First-principles data

formula  space group  case  functional  remark  ΔH_f [eV per atom]  experiment
SnSe3  No. 129  -  DFT (LDA)  doubtful: it includes the strain energy of another functional's geometry  -0.13  -
HgVS2  Pmc21  spins ferromagnetic  DFT (LDA)  doubtful: it includes the strain energy of another functional's geometry  -0.84  -
BaLa2O4  No. 227  -  DFT-PBEsol  -  -3.26  -
Mn2Fe4SiGe  No. 123  -  optB88-vdW  doubtful: it includes the strain energy of another functional's geometry  -0.20  -
Hf4Se5S3  No. 6  Pm order with 54% unlike pairs  rVV10  -  -1.43  -
Ba8Cu3Au3Zn2  No. 1  -  DFT-r2SCAN  -  -0.33  -
Y4Au2ZnGa  No. 166  -  DFT-HSE06  -  -0.71  -
TaNb2Si2  P4/mbm  -  TPSS  doubtful: it includes the strain energy of another functional's geometry  -0.69  -
Fe2P-type Pt2Ge  -  -  DFT (LDA)  -  -0.37  -
Pb2Ti2O5  No. 47  -  DFT-r2SCAN  -  -2.29  -
C15 NpIr2  -  -  DFT (LDA)  -  -0.20  -
Ni2AgSn4  No. 166  -  optPBE-vdW  -  -0.12  -
Mg4IrPdIn2  No. 187  -  MACE-MPA-0 (machine-learned potential)  -  -0.37  -
Ta3Hf3GeSi2  No. 189  -  GAM  -  -0.54  -
Ni6In2SnSb  No. 25  -  PET-OMat-S (machine-learned potential)  -  -0.13  -
TaCoNi2  I4/mmm  -  DFT-PBEsol  -  -0.31  -
ZrMn2  No. 227  -  MACE-MPA-0 (machine-learned potential)  -  -0.24  ZrMn2 (P63/mmc): formation enthalpy -74.1 kJ/mol (powder, high-temperature direct synthesis calorimetry)
CuAu2Sb  No. 47  -  SevenNet-l3i5 (machine-learned potential)  -  0.17  -
Fe4Co8SiGe3  No. 221  -  PET-OMat-S (machine-learned potential)  -  -0.22  -
LaZrSbO6  No. 149  -  DFT-PBEsol  -  -2.78  -
SrPbW2O8  No. 82  -  DFT-r2SCAN  -  -2.49  -
Cd2NF  No. 227  -  PET-MAD-S 1.6 (machine-learned potential)  -  -0.63  -
Rb2Sb2TeSe3  No. 1  -  DFT-PBEsol  -  -0.60  -
Al4PAsSb2  No. 121  -  DFT-PBEsol  -  -0.26  -